Computed values

When Ta2NbIr (#123) is calculated with vdW-DF-cx, the atomic volume is 17 Å³ per atom. When Nb2CuRh (#12) is calculated with DFT-PBEsol, the atomic volume is 15 Å³ per atom. We ran rVV10 on hafnium molybdate (#164) (-3.6% biaxial strain in the (0001) plane) and found that its atomic volume is 16 Å³ per atom. In the lab, RbNaS (P4/nmm) shows a volume of 27.78 Å³/atom (diffraction). We ran DFT-PBEsol on RbNaS (#129) and found that its atomic volume is 27 Å³ per atom. When Ti2Pd3 (Cmcm) is measured, the volume is 15.33 Å³/atom (diffraction). We ran SevenNet-l3i5 (machine-learned potential) on Ti2Pd3 (C2/m) and found that its atomic volume is 16 Å³ per atom. In experiments on TiS2 (C2/m), the volume is 39.12 Å³/atom (diffraction). When TiS2 (P21/c) is calculated with SCAN+rVV10, the atomic volume is 18 Å³ per atom. When CdAl4O7 (C2/c) is calculated with hybrid DFT (HSE06), the atomic volume is 12 Å³ per atom. We ran PET-OMat-S (machine-learned potential) on In3AlN2As2 (#8) and found that its atomic volume is 22 Å³ per atom. We ran r²SCAN+rVV10 on Ba2ZrSnO6 (#87) and found that its atomic volume is 14 Å³ per atom. We ran DFT (r2SCAN) on Hf2AuCu (#123) and found that its atomic volume is 18 Å³ per atom. We ran DFT-PBEsol on Cs2K2BeSb2 (#166) and found that its atomic volume is 44 Å³ per atom. As measured, Ir (Fm-3m) has a volume of 14.15 Å³/atom (diffraction). We ran r²SCAN+rVV10 on fcc Ir (Fm-3m) and found that its atomic volume is 14 Å³ per atom.